Calculated properties

NbMo₃ (P4/mmm, no. 123), neutral molybdenum vacancy defect (next to 8 Mo), 32-site supercell, μ_Nb at the Nb-rich limit
functional: r²SCAN+SOC
E_form: 4.28 eV

CrRh₇ (Fm3̄m, no. 225), neutral chromium vacancy defect, 32-site supercell, μ_Rh at the Rh-rich limit
functional: r²SCAN+rVV10
remark: doubtful
E_form: 1.44 eV

HfTa₄Ir₅(110) surface (P4/mmm, no. 123), t_film = 8.1 Å
functional: r²SCAN+SOC
computed band gap: 0.00 eV

chalcopyrite CdSiAs2 (I-42d), Mn substituting for Si, 6.25% Mn
functional: r2SCAN meta-GGA
cell spin magnetic moment: 3 μB
maximum local spin moment: 3.704 μB

SnSi7C8 (C2), neutral C vacancy (site 4 of 4), 48-atom cell
functional: DFT-LDA
computed largest eigenvalue gap in the neighborhood of the Fermi level: 1.119 eV
computed occupied-unoccupied gap: 0.126 eV

FeB-type ZrGe(001) surface, t_film = 5.4 Å
functional: DFT (PBEsol)
WF: 4.00 eV

Sr5N2Se2 (C2/m), (110) surface, 9.2 Å film
functional: DFT-LDA
remark: doubtful: it includes the strain energy of another functional's geometry
surface energy per unit area: 0.64 J/m²

Fe₆ZrGe₄(0001) surface (R3̄m, no. 166), t_film = 19.7 Å
functional: r2SCAN meta-GGA
remark: not the ground state
WF: 5.14 eV

HfTa₂TiSe₈, iodine-on-selenium substitution (site 1 of 8) in a sheet, sublattice concentration 1/32
functional: DFT (PBEsol)
near-Fermi-level density of states (DOS, window half-width ≈ 0.4 eV): 0.355 states/eV per atom

Ca₂BiAs (P4/mmm, no. 123)
functional: DFT (PBEsol)
near-Fermi-level density of states (DOS, window half-width ≈ 0.4 eV): 0.416 states/eV per atom

BaSrPt (F-43m), Al substituting for Pt, 1 in 8
functional: HSE12
remark: doubtful
computed largest eigenvalue gap in the neighborhood of the Fermi level: 0.213 eV
computed occupied-unoccupied gap: 0.213 eV
cell spin magnetic moment: 1 μB
maximum local spin moment: 0.059 μB

HfZr₄Se₇Te₃ (P3m1, no. 156), bismuth-on-zirconium substitution (site 1 of 4), doped with 25% bismuth
functional: r²SCAN+D3(BJ)
near-Fermi-level density of states (DOS, window half-width ≈ 0.4 eV): 0.239 states/eV per atom

La₃AuAl₃ (C2/m, no. 12), neutral lanthanum vacancy defect (next to 6 Al, 2 Au and 3 La), 42-atom cell, μi = μi(pure element)
functional: MACE-MPA-0 (machine-learned potential)
E_form: 2.26 eV

SiSbTe3 (R-3)
functional: PBEsol+D3(BJ)
me*: 0.09 m_0

AgCu3 (R-3m)
functional: r2SCAN meta-GGA
unit cell dimension a: 2.670 Å
lattice parameter c: 50.85 Å
ρ: 9.472 g/cc
mean NN distance: 2.546 Å
closest atom–atom distance: 2.504 Å

RbLi₂Br₃ (Immm, no. 71)
functional: HISS+SOC
computed band gap: 5.80 eV

TiIr3O8 (R-3), F substituting for O (next to 3 Ir), 1 in 16
functional: DFT (PBEsol)
near-Fermi-level density of states (DOS, window half-width ≈ 0.4 eV): 0.469 states/eV per atom

Zr3AlN (Cmcm), Ta substituting for Zr (14-fold site), 1 in 18
functional: r²SCAN+SOC
remark: doubtful: it includes the strain energy of another functional's geometry
energy of substitution: 0.83 eV

BaHfS3 (Cmcm), neutral Hf interstitial, 30-atom cell
functional: DFT (PBEsol)
computed largest eigenvalue gap in the neighborhood of the Fermi level: 0.585 eV
computed occupied-unoccupied gap: 0.000 eV

Na3LiB4C4 (P-6m2)
functional: r2SCAN meta-GGA
remark: doubtful: the gap is so narrow that the bands may be inverted
me*: 0.30 m_0

Sc₈Sn₂Se₃S₃ (C2/m, no. 12)
functional: BEEF-vdW
near-Fermi-level density of states (DOS, window half-width ≈ 0.4 eV): 0.490 states/eV per atom

MnS₂O₆F₂ (P3̄, no. 147), atomically thin sheet, 1L
functional: r²SCAN+D3(BJ)
VBM depth below vacuum: 6.56 eV

Nb2Sn3 (Cmce), (001) surface, 7.1 Å film
functional: r2SCAN meta-GGA
mean NN distance: 2.760 Å
slab thickness d between the centres of the outermost atoms: 6.583 Å
closest atom–atom distance: 2.514 Å

Au₄Ag₇ (P6̄m2, no. 187), cadmium-on-gold substitution (11-fold site), sublattice concentration 1/16
functional: HSE06 hybrid DFT
energy of substitution: -0.14 eV

Ti₂TaGe₆(001) surface (C222, no. 21), t_film = 20.2 Å
functional: rev-vdW-DF2
WF: 4.06 eV

NbW₄Mo(010) surface (Amm2, no. 38), t_film = 9.5 Å
functional: DFT (PBEsol)
remark: doubtful: the cells may differ in a second way, such as a distortion that only some of them made, so their differences needn't come from the stated change
WF: 4.32 eV

V(101̄1) surface (Im3̄m, no. 229), t_film = 10.2 Å
functional: rev-vdW-DF2
near-Fermi-level density of states (DOS, window half-width ≈ 0.2 eV): 1.669 states/eV per atom

Bi3InS6 (P21/m), (010) surface, 8.0 Å film
functional: SCAN+rVV10
remark: doubtful: it includes the strain energy of another functional's geometry
surface energy per unit area: 0.42 J/m²

Ag3Al (R-3m), (11-20) surface, 7.2 Å film
functional: DFT (PBEsol)
WF: 4.35 eV

Li₂ZrO₃(010) surface (Cmmm, no. 65), t_film = 19.0 Å
functional: DFT-LDA
computed smallest direct gap: 4.065 eV
observed: bulk Li2ZrO3 (C2/c): smallest direct gap 5.5 eV (powder, UV-vis diffuse reflectance)

Hf₃TiS₅Se₃, neutral selenium vacancy defect (site 3 of 3) in a sheet, simulation box of 36 atoms
functional: r2SCAN meta-GGA
remark: doubtful
electron affinity χ: 5.15 eV

NbW(110) surface (Amm2, no. 38), t_film = 7.8 Å
functional: r2SCAN meta-GGA
WF: 3.92 eV